DFT results

compound; symmetry; functional; V/N [A^3/atom]; measured
AgCs2F6; I4/mmm, No. 139; r²SCAN; 20.6; -
Cd2GeSe4; Pmn2_1, No. 31; HSEsol; 27.1; -
BeCuTl2F6; P2_1/m, No. 11; r²SCAN; 16.7; -
ZnNa2SiO4; I-4, No. 82; HSE06; 12.5; ZnNa2SiO4 (Pc): volume 12.51 Å³/atom (diffraction)